Calculated properties

| Compound | Space group | System | Theory | Remark | Result | experiment |
|---|---|---|---|---|---|---|
| HfTa2W2Cr | C2/m | - | PET-OMat-S (machine-learned potential) | - | ΔHf 0.13 eV per atom | - |
| rhombohedral Ni₄N | R-3m | - | SevenNet-0 (machine-learned potential) | - | frequency of the lowest Γ-point optical mode (negative values denote imaginary frequencies) 79.07 cm-1 | - |
| trigonal ZnCd₃S₂Se₂ | P3m1 | - | DFT-r2SCAN | - | calculated direct gap Eg,dir 1.337 eV | - |
| hexagonal ordered W₀.₅Mo₀.₅Se₂ | P-6m2 | (0001) plane strained biaxially by +3.6% | PBE+D3(BJ) | without LO-TO splitting | highest phonon wavenumber at q = 0 (without LO–TO splitting) 337 cm-1 | - |
| monoclinic ScInGa₂O₆ | Cm | (001) plane strained biaxially by +3%, remaining dimensions unchanged | DFT-PBEsol | - | mean NN distance 1.950 Å; distance from oxygen to the closest atom in its first coordination shell 1.885 Å; largest O–ligand distance in the first coordination shell 2.261 Å | - |
| Hf2CN | P2/m | - | SevenNet-l3i5 (machine-learned potential) | - | energy difference ΔE with respect to the Pm ordered configuration 0.669 meV per atom | - |
| monoclinic Al₃PAsSb | Cm | - | PET-MAD-S 1.6+D3(BJ) (machine-learned potential) | - | ΔHf -0.47 eV per atom | - |
| rhombohedral LiCa₃MgB₃N₆ | R-3m | (0001) plane strained biaxially by +1.2% | DFT (LDA) | - | calculated energy gap 1.96 eV | - |
| rhombohedral Fe₂MnNi₂ | R-3m | - | MACE-MPA-0 (machine-learned potential) | - | atomic volume 11.3 Å³/atom | - |
| InGaAs2 | P3m1 | - | r²SCANh | - | calculated direct gap Eg,dir 0.779 eV | Ga0.5In0.5As (alloy, F-43m): band gap 0.72 eV (polycrystal, 300 K, direct, n = 5e16 to 2.5e18 cm-3, photoconductivity) |
| 3C-SiC | F-43m | +1% biaxial strain in the (001) plane | HSE06@PBE | - | calculated energy gap 2.12 eV | unstrained SiC (3C, zincblende, F-43m): band gap 2.4 eV (298 K) |
| W4MoN5 | P-6m2 | +2% biaxial strain in the (0001) plane, other dimensions held | DFT-PBE | - | calculated energy gap 0.00 eV | - |
| hexagonal ordered Si₀.₂₅Ge₀.₇₅ | P-6m2 | +2% uniaxial deformation along [1-100] | Tersoff (force field) | without LO-TO splitting | highest phonon wavenumber at q = 0 (without LO–TO splitting) 495 cm-1 | - |
| rhombohedral ordered In₀.₅Al₀.₅Sb | R3m | applied [1-100]–[0001] shear of +4.5% | PET-OMat-S (machine-learned potential) | - | frequency of the lowest Γ-point optical mode (negative values denote imaginary frequencies) 36.15 cm-1 | - |
| monoclinic ZrV₃Si₄ | Pm | - | DFT-PBE | - | D_calc 5.109 g/cm^3; mean NN distance 2.475 Å; a 4.950 Å; length of lattice vector b 3.696 Å; length of lattice vector c 6.334 Å; conventional-cell β 91.56 degrees | - |
| α-quartz SiO₂ | - | - | PET-MAD-S 1.6 (machine-learned potential) | - | atomic volume 12.6 Å³/atom | volume 12.55 Å³/atom (diffraction) |
| monoclinic ordered Ta₀.₅Nb₀.₅C | C2/m | +1.6% uniaxial deformation along [001] | DFT-PBEsol | - | atomic volume 11.1 Å³/atom | - |
| trigonal WNbS₃Te | P3m1 | - | PBE+D3(BJ) | doubtful | D_calc 7.171 g/cm^3; length of lattice vector c 12.65 Å; average Nb-site bond length (6 nearest neighbors) 2.625 Å | - |
| Ga2PSb | R3m | - | DFT-PBE | - | a 4.146 Å; length of lattice vector c 20.39 Å; D_calc 4.796 g/cm^3; mean NN distance 2.465 Å; distance from phosphorus to the closest atom in its first coordination shell 2.380 Å; largest P–ligand distance in the first coordination shell 2.497 Å | - |
| trigonal Sr₄HgSnS₆ | P-3m1 | - | PET-OMat-S (machine-learned potential) | - | atomic volume 26.5 Å³/atom | - |
| trigonal PbSn₂SSe₂ | P3m1 | - | vdW-DF-cx | - | atomic volume 27.1 Å³/atom | - |
| FeOCl-type TiNBr | - | - | r²SCAN+rVV10 | - | frequency of the lowest Γ-point optical mode (negative values denote imaginary frequencies) 73.38 cm-1 | - |
| rhombohedral MgCdGe₂O₄ | R3m | - | PET-OMat-S (machine-learned potential) | - | frequency of the lowest Γ-point optical mode (negative values denote imaginary frequencies) -82.77 cm-1 | - |
| monoclinic MgSnAl₄O₈ | C2/m | - | SevenNet-l3i5 (machine-learned potential) | - | Voigt–Reuss–Hill shear modulus 71.78 GPa; VRH-averaged elastic modulus E 187.8 GPa; Poisson's ratio (Hill) 0.308; polycrystalline longitudinal sound velocity 7.881 km s⁻¹; polycrystalline shear wave velocity 4.152 km s⁻¹; Debye temperature from elastic constants 625.4 K | - |
| orthorhombic FeB | Pnma | +1% strain along the [001] axis, no transverse cell relaxation | DFT-PBEsol | - | magnetic moment per atom 0.56 μ_B/atom | unstrained FeB (beta-FeB type, Pnma): saturation moment per atom 0.55 μB (4 K, magnetometry) |
| tetragonal In₃GaP₂As₂ | P-4m2 | - | PET-OMAD-S (machine-learned potential) | - | ΔHf -0.22 eV per atom | - |
| hexagonal TaZr₃C₄ | P-6m2 | - | MACE-MPA-0 (machine-learned potential) | - | ΔHf -0.56 eV per atom | - |
| tetragonal TiMoRh₃Co₃ | P4mm | - | DFT-PBE | doubtful: it includes the strain energy of another functional's geometry | ΔHf -0.27 eV per atom | - |
| hexagonal NaZnCO₃F | P-6m2 | pressure: 2 GPa | GW (G0W0 from PBE) | - | calculated energy gap 4.69 eV | - |
| rhombohedral Fe₂OSe | R-3m | at the lattice parameters of Fe₂OS | DFT-PBEsol | - | D(E) averaged from about 0.2 eV below to about 0.2 eV above EF 0.783 states/eV per atom; mean Fermi velocity ⟨vF⟩ 2.373 10⁵ m/s; spin polarisation of the electronic states near the Fermi level -54.71 %; largest local magnetic moment (spin contribution) 2.707 μB | - |
| monoclinic YInAlN₃ | P2₁ | applied [100]–[010] shear of +2.4% | DFT-PBE | - | me* 0.39 m_0 | - |
| tetragonal BaSrTi₂O₆ | P4mm | - | DFT-PBEsol | doubtful | linear birefringence (e-ray index minus o-ray index) -0.076 | - |